Within r2SCAN+rVV10, W₂VSnS₈ [Imm2] ((010) biaxial strain, ε = -1.5%) is found to have a density of states within about 0.4 eV of the Fermi energy of 0.206 states/eV per atom, a spin polarization near EF of 33.01 % and a highest spin moment of any atom of 1.252 μ_B.
Within GGA-PBEsol, CrPt₉Ag₂ [P4/mmm] (AFM, alternating (001) planes) is found to have a density of states within about 0.4 eV of the Fermi energy of 1.048 states/eV per atom, a highest spin moment of any atom of 2.362 μ_B and an energy relative to the FM-initialized state of 8.50 meV per Cr atom.
Within PBEsol+SOC, CrAl₃ [I4/mmm] is found to have a density of states within about 0.4 eV of the Fermi energy of 0.462 states/eV per atom, a highest spin moment of any atom of 2.021 μ_B and a maximum absolute local orbital moment of 0.010 μ_B.
Within HSE06, Sc3P2Bi [P63/mmc] (-1.5% uniaxial strain along [0001]) (remark: doubtful: the average over energy may be far from the value at the Fermi level itself, and can even change the other way) is found to have a density of states within about 0.4 eV of the Fermi energy of 0.281 states/eV per atom.
Y₆AgIn₅ [Cmmm] was studied in MVS, where its density of states within about 0.4 eV of the Fermi energy equals 0.490 states/eV per atom.
Within GGA-PBEsol, Au₆ZnGa [Fmmm] is found to have a density of states within about 0.4 eV of the Fermi energy of 0.280 states/eV per atom.
Within GGA-PBEsol, K₂VCl₃F [Immm] (AFM, alternating (001) planes) is found to have a density of states within about 0.4 eV of the Fermi energy of 0.261 states/eV per atom, a highest spin moment of any atom of 2.109 μ_B and an energy relative to the solution obtained from ferromagnetic initial spins of -1.26 meV per V atom.
Within BEEF-vdW, KUCuS3 [Cmcm] (+0.5% uniaxial strain along [001]) is found to have a density of states within about 0.4 eV of the Fermi energy of 0.642 states/eV per atom, a spin polarization near EF of 99.61 % and a highest spin moment of any atom of 2.058 μ_B.
AgAuIn₄ [Amm2] was studied in HISS, where its density of states within about 0.4 eV of the Fermi energy equals 0.288 states/eV per atom.
Within r²SCAN, LaYScGaC [Pmmm] is found to have a density of states within about 0.4 eV of the Fermi energy of 0.442 states/eV per atom.
Zr₈Fe₃Pt [C222] ([001]–[010] shear strain: +2.4%) was studied in OFR2, where its density of states within about 0.4 eV of the Fermi energy equals 1.062 states/eV per atom.
Within r²SCAN, TaCo [Pmma] is found to have a density of states within about 0.4 eV of the Fermi energy of 0.995 states/eV per atom.
Y₆PbGe₃Si₄ [P1] ((001) biaxial strain, ε = -3%) was studied in r²SCAN, where its density of states within about 0.4 eV of the Fermi energy equals 0.387 states/eV per atom, its E_strained − E_unstrained equals 23.61 meV per atom and its direction-averaged in-plane stress σip (positive for tension) equals -5.891 GPa.
Within MVS, ordered YFe₄Si₀.₅Ge₀.₅ [Immm] is found to have a density of states within about 0.4 eV of the Fermi energy of 0.729 states/eV per atom, a spin polarization near EF of -40.71 % and a highest spin moment of any atom of 2.651 μ_B.
Ag₃AlB₈ [P6/mmm] (at the lattice parameters of Mg₃AlB₈) was studied in r²SCAN, where its density of states within about 0.4 eV of the Fermi energy equals 0.213 states/eV per atom.
Within LDA, Co₂C [Pbcn] is found to have a density of states within about 0.4 eV of the Fermi energy of 1.043 states/eV per atom.
Within TASK, Hf₃NbO₈ [Cmmm] is found to have a density of states within about 0.4 eV of the Fermi energy of 0.407 states/eV per atom.
Within GGA-PBEsol, Rh₅RuAl₆ [Cmmm] is found to have a density of states within about 0.4 eV of the Fermi energy of 0.177 states/eV per atom, a Hill shear modulus of 124.5 GPa, a Young's modulus E in the Hill approximation of 313.2 GPa, a Poisson's ratio (Hill) of 0.257, a polycrystalline P-wave velocity of 6.813 km s⁻¹ and a polycrystalline shear wave velocity of 3.894 km s⁻¹.
Within GGA-PBEsol, TaMoSi₂C₄ [P3m1] (P3m1 chemical order, 20% hetero-pairs) is found to have a density of states within about 0.4 eV of the Fermi energy of 0.386 states/eV per atom.
Within BLYP, Cu₃SbS₄ [Amm2] (Imm2 configuration) (remark: doubtful: a label or description may not fit the structure that was computed) is found to have a density of states within about 0.4 eV of the Fermi energy of 0.523 states/eV per atom.
Within LDA, Ga3Al5N7As [R3m] is found to have a density of states within about 0.4 eV of the Fermi energy of 0.092 states/eV per atom.
Within HSE06, Cu₃IrIn₈ [Pm3̄m] (remark: doubtful) is found to have a density of states within about 0.4 eV of the Fermi energy of 0.352 states/eV per atom.
LaFe₇O₁₂ [Im3̄] was studied in r²SCAN, where its density of states within about 0.4 eV of the Fermi energy equals 0.539 states/eV per atom, its spin polarization near EF equals -51.64 % and its highest spin moment of any atom equals 3.459 μ_B.
TaVSi6C8 [Pm] (+3% uniaxial strain along [100]) was studied in optB88-vdW, where its density of states within about 0.4 eV of the Fermi energy equals 0.241 states/eV per atom, its spin polarization near EF equals 2.74 % and its highest spin moment of any atom equals 0.546 μ_B.
Within WC, Ti₂Co₃Ge [P6₃/mmc] is found to have a density of states within about 0.4 eV of the Fermi energy of 1.146 states/eV per atom.
TaGe2 [Pnma] was studied in WC, where its density of states within about 0.4 eV of the Fermi energy equals 0.468 states/eV per atom.
Within LDA (VWN), WTa₂Al₈ [C2/m] is found to have a density of states within about 0.4 eV of the Fermi energy of 0.403 states/eV per atom.
NiCu₄ [P4₂/m] was studied in LDA (VWN), where its density of states within about 0.4 eV of the Fermi energy equals 0.509 states/eV per atom.
Within r²SCAN, Cr₂HfTaC₂N₂ [C2/m] is found to have a density of states within about 0.4 eV of the Fermi energy of 0.197 states/eV per atom, a spin polarization near EF of -26.56 % and a highest spin moment of any atom of 2.462 μ_B.
GaAs [Cmcm] was studied in LDA, where its density of states within about 0.4 eV of the Fermi energy equals 0.361 states/eV per atom.
Within GGA-PBEsol, FeWO₄ [P1̄] (at the lattice parameters of CuWO₄) is found to have a density of states within about 0.4 eV of the Fermi energy of 0.518 states/eV per atom, a spin polarization near EF of -99.18 % and a highest spin moment of any atom of 3.551 μ_B. Experimentally, unstrained FeWO4 (P2/c) has an ordered moment of 4.75 μB (for Fe, 30 K, neutron powder diffraction).
Within GGA-PBEsol, TiRhCoIn [I4̄m2] is found to have a density of states within about 0.4 eV of the Fermi energy of 0.630 states/eV per atom and a highest spin moment of any atom of 1.034 μ_B.